Within DFT (r2SCAN), BaAuAgSnGe in C2, monoclinic is found to have a V/N of 25 Å³/atom. LaPdInGa2 in F222 was studied in MS-PBEl, where its V/N equals 21 Å³/atom. Within rigid-ion Morse (force field), B8 barium monoxide (+1.2% uniaxial strain along [1-100]) is found to have a V/N of 21 Å³/atom. Within DFT-PBEsol, Cd4Se3S in Amm2, orthorhombic is found to have a V/N of 29 Å³/atom. intermetallic CoNi in R-3m, rhombohedral was studied in HISS, where its V/N equals 12 Å³/atom. intermetallic VRhZn in P4/nmm, tetragonal (-2% biaxial strain in the (001) plane) was studied in DFT (r2SCAN), where its V/N equals 13 Å³/atom. Within CHGNet 0.3.0 (machine-learned potential), lithium hexahydridoplatinate(IV) (Li2PtH6) in Fm-3m, cubic (+3.6% biaxial strain in the (001) plane) is found to have a V/N of 9 Å³/atom. intermetallic Hf2TiZr6Ag3 in Cmmm, orthorhombic was studied in DFT (r2SCAN), where its V/N equals 21 Å³/atom. YIr2GeP in I4mm, tetragonal was studied in PET-OMat-S (machine-learned potential), where its V/N equals 17 Å³/atom. intermetallic Pt2ZnGa2 in P-3m1, trigonal was studied in hybrid DFT (HSE06), where its V/N equals 16 Å³/atom. chalcopyrite lithium indium selenide in I-42d, tetragonal was studied in WC, where its V/N equals 26 Å³/atom. CaC2-type strontium dicarbide (-1.2% biaxial strain in the (110) plane) was studied in hybrid DFT (HSE06), where its V/N equals 19 Å³/atom. Experimentally, unstrained SrC2 (I4/mmm) has a volume of 19.09 Å³/atom (diffraction).